DFT results

Compound & Symmetry & Case & Method & Result & measured \\
\hline
tetragonal Ag$_{2}$HgI$_{4}$ & - & - & DFT (PBEsol) & minimum optical phonon frequency ω$_{min}$ at the Γ point (imaginary modes negative) 28.13 cm-1 & - \\
Cd6Se5Te & Cm & +0.8% biaxial strain in the (100) plane & DFT-LDA & maximum distance from Te to its first-shell neighbors 2.774 Å; out-of-plane strain normal to (100) -0.910 % & - \\
orthorhombic HfTi$_{3}$N$_{2}$ & Pmn2$_{1}$ & (001)-plane biaxial strain: +1.2% & DFT (r2SCAN) & a-axis lattice constant 3.121 Å; b lattice parameter 10.20 Å; cell length c 4.988 Å; crystallographic density D$_{x}$ 7.326 g/cm^3; avg. NN distance r$_{NN}$ 2.107 Å; shortest bond length from Ti to its first coordination sphere 2.075 Å & - \\
rhombohedral Mg$_{2}$Zn$_{3}$O$_{5}$ & R3m & - & SevenNet-l3i5 (machine-learned potential) & stiffness matrix element C44 35.89 GPa; ν$_{H}$ 0.349; longitudinal sound speed in the polycrystalline material 6.443 km/s; polycrystalline transverse sound velocity 3.099 km/s; Debye temperature derived from elastic moduli 448.8 K & - \\
Sr2MgWO6 & I4/m & -3% biaxial strain in the (001) plane & revPBE+SOC & V/N 12.6 Å^3/atom & - \\
monoclinic CoMn$_{3}$Te$_{4}$ & C2/m & - & optB88-vdW & N(E$_{F}$) 0.624 states/eV per atom; spin polarisation near the Fermi level 45.38 %; maximum spin magnetic moment on a single atom 3.838 Bohr magnetons & - \\
cotunnite-type CaH$_{2}$ & - & - & DFT (PBEsol) & a-axis lattice constant 5.808 Å; b lattice parameter 3.532 Å; cell length c 6.682 Å; crystallographic density D$_{x}$ 2.040 g/cm^3; avg. NN distance r$_{NN}$ 2.269 Å; min. NN distance for Ca 2.215 Å & a = 5.97, b = 3.602, c = 6.834 Å (150 K, diffraction, on the paper's own axes), density 1.9 g/cm³ (orthorhombic, calculated from unit cell) \\
scotlandite (PbSO$_{3}$) & - & -2% uniaxial deformation along [001] & DFT (PBEsol) & calculated E$_{g}$ 3.31 eV & - \\